DFT results

We ran HSE03 on NiCu8 in I4/mmm, no. 139 and found that its cell volume per atom is 11.8 A^3/atom. When La7In in Fm-3m (+3% uniaxial strain along [110]) is calculated with DFT-r2SCAN, the cell volume per atom is 34.5 A^3/atom. When zinc-blende BP in F-43m, no. 216 is calculated with mBEEF, the cell volume per atom is 11.5 A^3/atom. Measurements on it find a volume of 11.77 Å³/atom (diffraction). When SrCa2Si in P4/mmm, no. 123 is calculated with DFT (LDA), the cell volume per atom is 31.3 A^3/atom. We ran SevenNet-l3i5+D3(BJ) (machine-learned potential) on Sn3S2Se4 in P3m1, no. 156 and found that its cell volume per atom is 25.0 A^3/atom. When L12 TiCo3 in Pm-3m, no. 221 (under biaxial strain of -1.2% in the (111) plane) is calculated with DFT-r2SCAN (remark: doubtful), the cell volume per atom is 11.3 A^3/atom. Experimentally, unstrained TiCo3 (Pm-3m) has a volume of 11.80 Å³/atom (diffraction). We ran PET-OMAD-S (machine-learned potential) on YZnCuSi2 in I-4m2, no. 119 and found that its cell volume per atom is 16.0 A^3/atom. When Ca2CdNi2 in Immm, no. 71 is calculated with DFT (LDA), the cell volume per atom is 19.1 A^3/atom.